DFT results

Within DFT-r2SCAN, an In atom (bonded to 6 O at 2.07 to 2.28 Å) in amorphous InGaZnO4 (defect-free, quenched sample 2) (remark: such values missed their lab check, which had only other elements; a learned potential made the glass) is found to have a quadrupole coupling C_Q of ¹¹⁵In of -150 MHz and a field-gradient asymmetry η of 0.36.

CCN adsorbed on Ni/Si-terminated NiSi(111) was studied in rev-vdW-DF2, where its net Bader charge on the adsorbate equals -3.09 e, its work function change on adsorption (one adsorbate per 1.16 nm²) equals 0.06 eV and its highest harmonic wavenumber of the adsorbate equals 1233 cm-1.

Zn and Ti co-doped wurtzite Al$_{0.75}$Sc$_{0.25}$N (8.33% and 8.33% of cation sites, respectively) (stress-free, one quasi-random Al28Sc12Ti4Zn4N48 cell, single domain) was studied in DFT (LDA) (remark: not checked against measurements), where its piezoelectric constant e33 equals 2.77 C/m², its piezoelectric constant e31 equals -0.74 C/m², its piezoelectric constant e15 equals -0.26 C/m² and its piezoelectric constant e31,f of a clamped film equals -2.73 C/m².

Within PBEsol ΔSCF on r2SCAN+rVV10 geometries, a Sn atom (in C6H20HfN3O3Sn; bonded to 3 O and N, and to 2 O of the surface) of the adsorbed product of the step Sn-O-H* + Hf(NMe2)4 → Sn-O-Hf(NMe2)3* + HNMe2 (earlier: SnCl4 binds at O-H and loses Cl as HCl, then H2O replaces the grafted group's Cl with OH, releasing HCl (three times)) on SiO$_2$(101) (α-cristobalite, single SiOH: 4.9 nm⁻²) (coverage 0.61 per nm²) (remark: its lab check passed, but had no case like this; its calibration, in a metal, may not carry over; the product may have lower forms; less sure, as electrons probably drifted into a level that the hole pulls down) is found to have a core-level Sn 3d5/2 binding energy (from the vacuum level of the adsorbate-free surface, calibrated to one measured line) of 492.57 eV.

A Zn atom (bonded to 4 O; 2.55 Å from the defect) at interstitial H (charge -1; as a hydroxyl; nearest metals Zn at 2.6 Å, Zn at 2.6 Å, Zn at 2.6 Å, Zn at 2.7 Å and Zn at 2.7 Å) in amorphous oxide of Ga and Zn in the atomic ratio 2:1 was studied in DFT-r2SCAN (remark: such values missed their lab check; a learned potential made the glass; metals trap two of the electrons, and in HSE06 such forms are almost never as stable as charge +1; includes a lasting rearrangement of the glass), where its quadrupole coupling C_Q of ⁶⁷Zn equals -21.5 MHz and its field-gradient asymmetry η equals 0.64.

the gas-phase reaction Al(N(CH3)2)(C2H5)2 → Al(N(CH3)2)(C2H5) + C2H5 was studied in r2SCAN+rVV10//PBE0-D3(BJ) (remark: not checked against measurements), where its reaction enthalpy at 298 K equals 290.3 kJ/mol.

the reaction CH3C(CH3)NH* → CH3C(CH3)N* + H* on Si-terminated hexagonal MoSi2(10-11) was studied in rev-vdW-DF2 (remark: this method missed its lab check), where its activation barrier from the adsorbed reactant equals 1.13 eV and its energy of the transition state relative to the gas-phase reactant equals -0.81 eV.

zinc blende AlN with Ti on 4.17% of the cation sites and C on 4.17% of the anion sites (stress-free, one quasi-random Al46Ti2C2N46 cell) was studied in DFT-PBEsol (remark: not checked against measurements), where its energy relative to the wurtzite phase equals 46.6 meV per formula unit.

a free-standing (011) film of 8 cation layers cut from polar orthorhombic (Pca21) HfO2 (polar axis c, with 2 H2O taken up on each face per 37 Å² cell) was studied in one-shot HSE06 on r2SCAN+rVV10 orbitals and geometries (remark: not checked against measurements; sensitive to the arrangement of H; the k-mesh can miss a band edge), where its ionisation energy (polarization's positive face) equals 4.64 eV, its ionisation energy (polarization's negative face) equals 7.08 eV, its electron affinity (polarization's positive face) equals 0.78 eV, its electron affinity (polarization's negative face) equals 3.22 eV and its computed band gap (counting any surface states) equals 3.9 eV.

Within PBE0-D3(BJ)//ωB97M-V, the gas-phase reaction Ti(NHMe)4 → TiH(NHMe)3 + HN=CH2 (remark: not checked against measurements; the saddle lies below the separated products) is found to have an activation enthalpy at 298 K (one step) of 189.0 kJ/mol.

An O atom (neighbours Ga at 1.78 Å (which has 3 O), Zn at 1.96 Å (4 O), Zn at 2.02 Å (4 O); 3.41 Å from the defect) at an O vacancy (charge +2; the missing O was bonded to 1 In, 1 Ga and 2 Zn; nearest metals Zn at 2.4 Å, In at 2.5 Å, Zn at 2.7 Å, Zn at 2.9 Å and Ga at 3.0 Å) in amorphous indium gallium zinc oxide with an atomic ratio of In:Ga:Zn = 1:1:2 (1 eV broadening, energy scale calibrated to ZnO's measured peak) was studied in LAK with a full core hole on r2SCAN geometries (remark: such values missed their lab check; a learned potential made the glass; includes a lasting rearrangement of the glass), where its onset of the O K-edge absorption (where the cross-section reaches 0.25 Mb) equals 531.00 eV, its centroid of the O K-edge absorption (over 528 to 548 eV) equals 538.36 eV, its peak energy of the O K-edge absorption (1st of 3 peaks) equals 532.7 eV, its peak energy of the O K-edge absorption (2nd of 3 peaks) equals 536.7 eV and its peak energy of the O K-edge absorption (3rd of 3 peaks) equals 538.8 eV.

Within r2SCAN ΔSCF on r2SCAN+rVV10 geometries, a surface Si atom (bonded to O and Si, and to 2 O of the adsorbate; 0.4 Å below the adsorbate-free surface's top heavy atom) beside reacted RuO4 (split into O2Ru (on Si) and 2 × O (on Si)) on Si(100)-(2×1), with one OH and one H on each dimer, and every OH on the same side of the row (coverage 0.85 per nm²) (remark: its lab check passed, but had no case like this; other products may be lower) is found to have a core-level Si 2p3/2 binding energy (from the vacuum level of the adsorbate-free surface, calibrated to one measured line) of 105.77 eV, a core-level Si 2p3/2 binding-energy shift (relative to the substrate's own line) of 2.20 eV, an initial-state part of the Si 2p3/2 shift (relative to the substrate's own line) of 1.02 eV and a final-state (screening) part of the Si 2p3/2 shift (relative to the substrate's own line) of 1.18 eV.

Within transition-state theory on rev-vdW-DF2//r2SCAN+rVV10, the reaction O-H* + CoCp(CO)2 → O-Co(CO)2* + CpH (CoCp(CO)2 = dicarbonyl(cyclopentadienyl)cobalt) on Cu2O(100) with 5.6 bridging OH per nm² (a model of copper's native oxide) (1.43 nm² cell, gas at 10 Pa) (remark: this method missed its lab check on sticking probabilities; a structure isn't fully relaxed; its electronic state is in doubt; with estimated vibrations) is found to have a log10 of the net rate per site in s⁻¹, ignoring competing reactions (150 °C) of -12.2, a log10 of the net rate per site in s⁻¹, ignoring competing reactions (250 °C) of -10.1, a log10 of the net rate per site in s⁻¹, ignoring competing reactions (350 °C) of -8.6 and a log10 of the net rate per site in s⁻¹, ignoring competing reactions (450 °C) of -7.6.

The band of the antisymmetric C-H stretch of CH3 bonded to N (the lower in wavenumber of 2 such; 4 modes per cell) at the reacting site after the step Hf(NMe2)4 → Hf(NMe2)3* + NMe2* on adsorbate-free Ru(0001) (1.0 nm² cell) was studied in r2SCAN+rVV10 (remark: not checked against measurements; the product may have lower forms), where its infrared intensity (per cell, field normal to the surface) equals 22 km/mol.

SiGe (F-43m) with Sn replacing 3.12% of the Ge atoms (7.3×10²⁰ cm⁻³) (ordered alloy, periodic array of neutral dopants, at the undoped r2SCAN lattice, no spin-orbit coupling) was studied in HSE06 on r2SCAN geometries (remark: not checked against measurements), where its number of free carriers per dopant in the host's bands equals 0.00, its computed band gap of the undoped host equals 1.091 eV and its computed gap between the doped cell's filled and empty bands (at the sampled k-points) equals 1.067 eV.

Within optB88-vdW//rev-vdW-DF2, the elementary step SiCl$_3$CH$_3$* → SiCl$_2$CH$_3$* + Cl* on the Si-terminated (210) surface of HfSi (cell with b < c < a) (remark: not checked against measurements) is found to have a reaction energy (each species adsorbed separately) of -1.88 eV.

Within PBE0-D3(BJ)//ωB97X-D3(BJ), the gas-phase dissociative electron attachment e⁻ + SbH2(SMe) → SbH(SMe)⁻ + H (remark: not checked against measurements) is found to have a thermochemical threshold energy at 0 K of 1.12 eV.

Experiment gives WO2 (P21/c) a formation enthalpy of -589.6 kJ/mol (298 K, Kubaschewski thermochemical tables). Within optB88-vdW//rev-vdW-DF2, orthorhombic tungsten(IV) oxide (remark: not checked against measurements) is found to have an energy of formation of -2.2 eV/atom.

Within PBEsol + Landauer transport, the Mn-decorated Σ3(111)/[1$\bar{1}$0] coherent twin GB in fcc-Cu (substituting for Cu, 6.02 solute atoms per nm²) (remark: the same calculation in r2SCAN missed its lab check on pure metals' clean boundaries; the solute hardly binds there; the solute's site lies off the boundary plane; what a magnetic solute adds depends strongly on the functional; may not be converged) is found to have a specific resistance added to the clean boundary's of 0.268 fΩ m², a specific resistance of 0.295 fΩ m², a mean electron reflection probability of 24.7 % and a Landauer conductance per area of 0.8386 ×10¹⁵ S/m².

Within r2SCAN-D4//ωB97X-D3(BJ), F atom loss from gaseous SrF$_2$ to form SrF (remark: not checked against measurements) is found to have a bond dissociation energy at 0 K of 5.89 eV.

Within DFT-HSE06, Hf replacing Ge in alpha-germanium(II) selenide (Pnma, #62) (remark: a further charge may be stable) is found to have a highest stable charge of 2 e and a lowest stable charge of 0.00 e.

Within CCSD(T)//PBE0-D3(BJ), the gas-phase reaction GaH2Br → GaHBr + H (remark: not checked against measurements) is found to have a bond dissociation enthalpy at 298 K of 330.7 kJ/mol.

protonation of adsorbed acac by NH$_3$* to form Hacac* and NH$_2$* on Mo(110) (Hacac: acetylacetone (enol), acac: acetylacetonate) was studied in harmonic transition-state theory on rev-vdW-DF2 (remark: this method missed its lab check on barriers; the barrier may be too low, as DFT didn't follow the whole path), where its log10 of the forward rate constant in s⁻¹ (200 °C, per site at unit coverages) equals 1.4, its log10 of the forward rate constant in s⁻¹ (300 °C, per site at unit coverages) equals 3.1, its log10 of the forward rate constant in s⁻¹ (400 °C, per site at unit coverages) equals 4.4 and its log10 of the backward rate constant in s⁻¹ (300 °C, per site at unit coverages) equals 7.8.

Within DFT-HSE06, Mn replacing La in hexagonal lanthanum sesquioxide (in its lowest form at each charge) (remark: the supercell may bias an open shell's anisotropy; not checked against measurements) is found to have a change in formation energy at a hydrostatic volume change of -1.5% (charge +2, Fermi level at the valence band top) of 53 meV, a change in formation energy at a hydrostatic volume change of +1.5% (charge +2, Fermi level at the valence band top) of -74 meV, a change in formation energy at -2% biaxial strain in the (001) plane (charge +2, Fermi level at the valence band top) of -306 meV, a change in formation energy at +2% biaxial strain in the (001) plane (charge +2, Fermi level at the valence band top) of 327 meV, a change in formation energy at -1% strain under uniaxial stress along [100] in the most favourable orientation (charge +2, Fermi level at the valence band top) of 38 meV and a change in formation energy at +1% strain under uniaxial stress along [100] in the most favourable orientation (charge +2, Fermi level at the valence band top) of 51 meV.